First-principles data

[PET-OMAD-S+D3(BJ) (machine-learned potential)] Al₂InGa₂As₅ [#8], +1.2% biaxial strain in the (010) plane: cell volume per atom = 23 Å3/atom
[DFT (PBEsol)] SnSi6C [Pm], -2.25% biaxial strain in the (100) plane: cell volume per atom = 18 Å3/atom
[vdW-DF-cx] AlB₄N₅ [#119], at 5 GPa: calculated minimum vertical band gap = 3.683 eV
[PET-OMat-S (machine-learned potential)] ordered Ba₀.₅Ca₀.₅ [#227]: cell volume per atom = 51 Å3/atom
[optB88-vdW] Lu₈Si₅C [#82] (remark: doubtful: it includes the strain energy of another functional's geometry): formation energy = -0.6 eV/atom
[DFT (LDA)] KRbSnCl₆ [#156]: incompressibility = 20 GPa
[DFT (LDA)] ScCuSi [#189] (remark: doubtful: it includes the strain energy of another functional's geometry): formation energy = -0.7 eV/atom
[MS2] AgCdInS₃ [#8]: calculated minimum vertical band gap = 0.444 eV
[r2SCAN+D3(BJ)] KInSiGeO₆ [#5] (remark: doubtful: it includes the strain energy of another functional's geometry): KInGe₂O₆–KInSi₂O₆ mixing energy (C2/c endmembers as reference) = 4.108 meV atom⁻¹
[CAM-B3LYP] MgTe [#166], -2% uniaxial strain along [11-20]: calculated minimum vertical band gap = 5.615 eV [measured: unstrained MgTe (F-43m): band gap 3.6 eV]
[DFT (PBEsol)] Pt₇Ga [#225]: cell volume per atom = 15 Å3/atom
[PBEsol+D3(BJ)] In2Al2NP3 [Amm2], -3% biaxial strain in the (001) plane: calculated band gap Eg = 0.0 eV
[hybrid DFT (HSE06)] AlB₃NAs₃ [#6]: lowest zone-centre optic mode frequency (negative when imaginary) = -97.81 cm-1
[DFT (LDA)] V2Al [I4/mmm]: cell volume per atom = 13 Å3/atom
[r2SCAN+rVV10] BaPbSO₆ [#149]: cell volume per atom = 14 Å3/atom
[r2SCAN+rVV10] scheelite LuVO₄, at 10 GPa: calculated band gap Eg = 3.1 eV [measured: LuVO4 (I41/amd) at ambient pressure: band gap 3.76 eV (optical absorption)]